With PBE+D3(BJ), we obtain for a nanosheet of monoclinic Bi1 Sb3 Se2 Te4 in Cm, no. 8 (1 monolayer) a formation energy from the elements of -0.1 eV atom⁻¹.

With DFT (PBEsol), we obtain for the (110) surface of VTaC2 in P4/mmm (8.7 Å film) a DOS near EF (about ±0.2 eV) of 0.565 states/eV per atom.

Calculations on the (100) surface of CdHg4S5 in Imm2 (6.2 Å film) with r2SCAN meta-GGA yield an ionisation energy of 5.8 eV.

With MACE-MPA-0 (machine-learned potential), we obtain for a neutral vacancy on the arsenic sublattice in orthorhombic aluminum arsenide in Imm2, no. 44 (Al-rich chemical potentials, 32 atoms per supercell, biaxial ε∥ = -1.6% in (110)) an E_f of 2.1 eV.

As measured, undoped TiO2 (rutile, P42/mnm) has a band gap of 3.0 eV (bulk). With DFT (PBEsol), we obtain for a neutral vacancy on the oxygen sublattice in rutile titanium dioxide (supercell of 24 atoms) a computed maximum bandgap in the neighbourhood of the Fermi energy of 2.186 eV and a computed electronic gap between occupied and empty levels of 0.000 eV.

With EAM (force field), we obtain for Ni2Cu2Al3 in C2/m a lowest optical phonon frequency at Γ (imaginary shown as negative) of 96.52 cm⁻¹.

Calculations on a neutral Se vacancy (site 1 of 3) in Sn4S5Se3 in Pm (24-atom cell) with PBE+D3(BJ) yield an average outward movement of the atoms coordinating the defect site of 0.017 Å and a greatest distance moved by any host atom of 0.623 Å.

With DFT (PBE), we obtain for orthorhombic C2 Hf2 N4 Ti1 Zr3 in Amm2, no. 38 a formation energy from the elements of -1.5 eV atom⁻¹.

Calculations on trigonal C1 N2 V2 Zr1 in P3m1, no. 156 with PW91 yield a DOS near EF (about ±0.4 eV) of 0.655 states/eV per atom.

Calculations on the delta′-LiAl3 (111) surface (11.6 Å slab) with PBE+D3 yield a DOS near EF (about ±0.2 eV) of 0.416 states/eV per atom.

Calculations on orthorhombic Rh1 Ta1 Te4 in Pmn21, no. 31 with DFT (PBE) yield a DOS near EF (about ±0.4 eV) of 0.291 states/eV per atom.

With r2SCAN meta-GGA, we obtain for the monoclinic Ge2 Pb1 Si1 (010) surface in Cm, no. 8 (8.4 Å slab) (remark: doubtful: it includes the strain energy of another functional's geometry) a surface energy of 0.8 J/m2.

Calculations on a neutral vacancy on the oxygen sublattice (next to 1 Ge and 2 Si) in orthorhombic Ge1 O4 Si1 in Cmmm, no. 65 (24 atoms per supercell, pure elements as reference) with DFT-LDA (remark: doubtful: it includes the strain energy of another functional's geometry) yield an E_f of 5.3 eV.

Calculations on a neutral vacancy on the gallium sublattice (site 2 of 2) in trigonal Al1 Ga1 N2 in P3m1, no. 156 (supercell of 32 atoms) with DFT (PBE) yield an average outward movement of the atoms coordinating the defect site of 0.181 Å and a greatest distance moved by any host atom of 0.211 Å.

Experimentally, Bi2 Th1 (P4/nmm) has a = 4.495, c = 9.308 Å (C38 (Cu2Sb type)). With r2SCAN meta-GGA, we obtain for tetragonal Bi2 Th1 in P4/nmm, no. 129 a lattice parameter a of 4.542 Å, a c lattice constant of 9.374 Å, a theoretical density of 11.16 g/cm^3, an average distance from each atom to its closest neighbor of 3.278 Å and a shortest interatomic distance d_min of 3.212 Å.

When LiGaS2 (Pna21) is measured, the band gap is 3.93 eV (300 K, optical absorption). Calculations on LiGaS2 in Pna21 with optB88-vdW yield a computed band gap of 2.9 eV.